Calculated properties

As2OSeS (space group P1, no. 1) was studied in r2SCAN+D3(BJ) (remark: doubtful: the cells may differ in a second way, such as a distortion that only some of them made, so their differences needn't come from the stated change), where its volume equals 21.8 Å³/atom. Within SevenNet-0 (machine-learned potential), ordered Sn0.5Ge1.5C (space group Cm, no. 8) (8 GPa) (remark: doubtful: it relaxed to a cell whose proportions differ from the given one's by over 8%) is found to have a volume of 15.5 Å³/atom. Within MACE-MPA-0 (machine-learned potential), BeZnSe2 (space group P-4m2) is found to have a volume of 20.5 Å³/atom. ordered Sc0.2In0.6Al0.2N (space group R3m, no. 160) (under uniaxial strain of +2% in the [1-100] direction) was studied in HSE06, where its volume equals 14.3 Å³/atom. SrYAl4 (space group I-4m2) was studied in HISS, where its volume equals 24.7 Å³/atom. Within SCAN, cobalt palladium silicide (CoPdSi) (space group F-43m, no. 216) is found to have a volume of 13.3 Å³/atom. Li2ThGeS4 (space group P2/m, no. 10) was studied in r²SCAN, where its volume equals 21.0 Å³/atom. AlBP2 (space group P-4m2, no. 115) (8 GPa) was studied in TPSSh, where its volume equals 14.9 Å³/atom. the Mo-Ru-Ni compound Mo2RuNi (space group Pmm2, no. 25) was studied in OFR2, where its volume equals 13.7 Å³/atom. CdO (cadmium oxide) (space group Fm-3m, no. 225) (under uniaxial strain of -2.4% in the [001] direction) was studied in r2SCAN-L, where its volume equals 13.2 Å³/atom. As measured, unstrained CdO (Fm-3m) has a volume of 12.94 Å³/atom (diffraction). cesium rubidium beryllium phosphide (Cs2Rb2BeP2) (space group R-3m, no. 166) was studied in PBEsol, where its volume equals 37.0 Å³/atom. Within r2SCAN+rVV10, the Ba-Ni-Ga compound BaNiGa (space group P6_3/mmc, no. 194) is found to have a volume of 24.8 Å³/atom. Within SCAN+rVV10, scandium gallium oxide (ScGa3O6) (space group P-6m2, no. 187) is found to have a volume of 10.9 Å³/atom. Within HSE03, the Sc-Re-Ni compound ScReNi4 (space group F-43m, no. 216) is found to have a volume of 12.8 Å³/atom. Ag2In (space group C2/c) was studied in r2SCAN+rVV10, where its volume equals 18.5 Å³/atom. Within r2SCAN+D3(BJ), titanium vanadium antimonide (TiV2Sb) (space group P4_2/mmc, no. 131) is found to have a volume of 15.3 Å³/atom. MnFe2 (space group Cmcm) (+2.4% biaxial strain in the (100) plane) was studied in r²SCAN, where its volume equals 10.3 Å³/atom. Zn3AsCl3 (space group Pm) was studied in PBEsol, where its volume equals 25.0 Å³/atom. Within HSE06, Mg3BN3 (magnesium boron nitride) (space group P6_3/mmc, no. 194) (under biaxial strain of -3% in the (0001) plane) is found to have a volume of 11.8 Å³/atom. Experiment gives unstrained Mg3BN3 (P63/mmc) a volume of 12.46 Å³/atom (diffraction). Within TM, the Mo-Ru-Ag-Al compound Mo2Ru4AgAl (space group R-3m, no. 166) is found to have a volume of 14.4 Å³/atom. Within r²SCAN, rubidium lithium magnesium telluride (RbLiMgTe2) (space group I-4m2, no. 119) is found to have a volume of 32.3 Å³/atom. the Nb-Sn compound Nb5Sn (space group Cmmm, no. 65) was studied in MACE-MPA-0 (machine-learned potential), where its volume equals 18.7 Å³/atom. calcium tin lead telluride (Ca4SnPbTe6) (space group C2/m, no. 12) was studied in PET-OMAD-S (machine-learned potential), where its volume equals 31.8 Å³/atom. Within LDA, ordered Ga0.75Al0.25P0.25As0.75 (space group Pmm2, no. 25) is found to have a volume of 21.7 Å³/atom. Ta4Cr3 (space group P6/mmm) (+3.6% uniaxial strain along [0001]) was studied in r²SCAN, where its volume equals 15.6 Å³/atom. Within rVV10, the Ta-V-W-Ru compound TaVWRu (space group P4mm, no. 99) (under uniaxial strain of -4.5% in the [110] direction) is found to have a volume of 15.5 Å³/atom. Within HSE12, the Pt-Au-Al compound Pt2AuAl (space group P4/mmm, no. 123) is found to have a volume of 15.2 Å³/atom. CaCu2SiS4 (space group I-42m) was studied in HSE06, where its volume equals 20.0 Å³/atom. Within PET-OMat-S+D3(BJ) (machine-learned potential), GaSH (space group P1, no. 1) is found to have a volume of 18.4 Å³/atom. hexagonal perovskite Ba5Nb4O15 was studied in r2SCAN+D3(BJ), where its volume equals 14.2 Å³/atom. As measured, it has a volume of 14.28 Å³/atom (298 K, diffraction). ordered AlAs0.5Sb0.5 (space group P-4m2, no. 115) (under biaxial strain of -2.4% in the (001) plane) was studied in PET-OMAD-S (machine-learned potential), where its volume equals 25.3 Å³/atom. Within r2SCAN-L, ordered Ge0.25Si0.75 (space group P-4m2, no. 115) (under uniaxial strain of +1.6% in the [100] direction) is found to have a volume of 20.9 Å³/atom.